First-principles data

HCdOF [Pmn21], (010) surface, 11.0 Å film | HSE12s | IP 8.29 eV
monoclinic Ag2CuIn4 [C2/m], (001) face, 10.5 Å thick film | HSE03 | computed VBM–CBM gap 0.00 eV
Ag8Cu [R-3], (0001) surface, 13.8 Å film | LDA | work function 4.88 eV
RhPdNiAl [F-43m], (110) surface, 8.4 Å film | PBEsol | density of states within about 0.2 eV of the Fermi energy 1.108 states/eV per atom | DOS spin polarization near E_F -58.52 % | largest local magnetic moment (spin contribution) 0.604 Bohr magnetons
trigonal Zr4SnSe5Te5 [P3m1], Bi substituting for Te (site 5 of 5), site fraction 1/15 | LDA | density of states within about 0.4 eV of the Fermi energy 0.326 states/eV per atom
tetragonal Hf2ZrPd9 [P4/mmm], neutral Hf vacancy, 24-atom simulation cell | r²SCAN | mean outward NN displacement Δr around the defect -0.015 Å | maximum change in position of a host atom 0.149 Å
monoclinic Fe3Co2PtNi6 [Pm] | EAM (force field) (remark: doubtful: it relaxed to a cell whose proportions differ from the given one's by over 8%) | G_VRH 60.52 GPa | Young's modulus (Voigt–Reuss–Hill average) 162.4 GPa | maximum zone-centre vibrational frequency of the computational cell 307.5 cm-1 | FePtNi2–FeCoNi2 mixing energy (Pm endmembers as reference) 1.813 meV/atom | Poisson's ratio (Voigt–Reuss–Hill average) 0.342 | longitudinal wave velocity of the polycrystalline aggregate 4.955 km/s
orthorhombic NbVO5 [Pnma], Hf substituting for vanadium, site fraction 1/4 | PBEsol | energy of substitution 0.48 eV
hexagonal tungsten tetraboride [P6_3/mmc], (10-10) face, 10.2 Å thick film | PBEsol | work function 5.42 eV
monoclinic NaLiScSbS4 [P2/m] | HSE06 | formation enthalpy -1.30 eV atom⁻¹
L12 VPt3 | SevenNet-l3i5 (machine-learned potential) | average volume per atom 15.1 Å³/atom; vs expt.: volume = 14.59 Å³/atom (diffraction)
tetragonal Y5Bi4Se [I4/m], (100) face, 4.8 Å thick film | HISS | computed VBM–CBM gap 0.00 eV
orthorhombic ordered GaP0.5As0.5 [Pmc2_1] | evGW0@r2SCAN | computed VBM–CBM gap 1.82 eV; vs expt.: GaP0.5As0.5 (alloy, F-43m): band gap = 2.05 eV
InGa3Al2N6 [P2], neutral Ga vacancy (site 2 of 2), 24-atom cell | PBEsol (remark: doubtful: it relaxed to a cell whose proportions differ from the given one's by over 8%) | M_tot per cell 3 Bohr magnetons | largest local magnetic moment (spin contribution) 0.465 Bohr magnetons
CuAgSi4P6 [Cm] | r²SCAN | crystal density 3.491 g/cc | mean nearest-neighbour (NN) spacing 2.250 Å | a 6.546 Å | b 11.18 Å | lattice parameter c 6.547 Å | lattice angle β of the conventional cell 111.1 °
CuAgC8N6 [Cm] | SevenNet-0+D3(BJ) (machine-learned potential) | G_VRH 6.86 GPa | Young's modulus (Voigt–Reuss–Hill average) 18.96 GPa | maximum zone-centre vibrational frequency of the computational cell 2280 cm-1 | AgC4N3–CuC4N3 mixing energy (Ima2 endmembers as reference) 0.958 meV/atom | Poisson's ratio (Voigt–Reuss–Hill average) 0.382